Computed values

rev-vdW-DF2 gives Al1 B2 Ga1 Sb4 (space group Pmm2) an E_f of 0.64 eV atom⁻¹. PBE gives Co1 Mn1 (space group P-6m2) (remark: doubtful: it includes the strain energy of another functional's geometry) an E_f of 0.05 eV atom⁻¹. LDA gives Zr3SiO8 (space group P4/mmm) an E_f of -3.24 eV atom⁻¹. revPBE gives B5 In3 N8 (space group C2) (remark: doubtful: it includes the strain energy of another functional's geometry) an E_f of -0.20 eV atom⁻¹. MACE-MPA-0 (machine-learned potential) gives Re3 Se3 Te5 W1 (space group P3m1) (remark: doubtful: it includes the strain energy of another functional's geometry) an E_f of 0.02 eV atom⁻¹. AM05 predicts that N2 Nb1 V1 (space group P4/mmm) (remark: doubtful: it includes the strain energy of another functional's geometry) has an E_f of -1.25 eV atom⁻¹. RPBE predicts that AuSbW2O8 (space group P2) (remark: doubtful: it includes the strain energy of another functional's geometry) has an E_f of -1.39 eV atom⁻¹. PBE+U gives Eu2 Nb3 O10 Rb1 (space group P4/mmm) an E_f of -3.14 eV atom⁻¹. PET-MAD-S 1.6 (machine-learned potential) predicts that In1 N2 Sc1 (space group I-42d) has an E_f of -0.98 eV atom⁻¹. PBEsol gives Ga6 N5 P1 (space group P3m1) an E_f of -0.42 eV atom⁻¹. MACE-MPA-0 (machine-learned potential) predicts that Cu1 Mn1 Zn2 (space group P4/mmm) has an E_f of -0.04 eV atom⁻¹. PET-OMat-S (machine-learned potential) predicts that Ga4 Ni1 (space group I4/mmm) has an E_f of -0.15 eV atom⁻¹. MACE-MPA-0 (machine-learned potential) predicts that Ge1 Ir1 Ni3 Si3 (space group Pm) has an E_f of -0.50 eV atom⁻¹. PBE predicts that Hg2 Pb2 Se1 Te3 (space group Cm) has an E_f of -0.26 eV atom⁻¹. r²SCAN predicts that C1 N4 Nb3 Ta2 (space group Amm2) (remark: doubtful: it includes the strain energy of another functional's geometry) has an E_f of -1.13 eV atom⁻¹. PBE predicts that CuSe (cupric selenide) (space group Fm-3m) has an E_f of -0.05 eV atom⁻¹. As measured, CuSe (P63/mmc) has a formation enthalpy of -33.5 kJ/mol (powder, 298.15 K, EMF).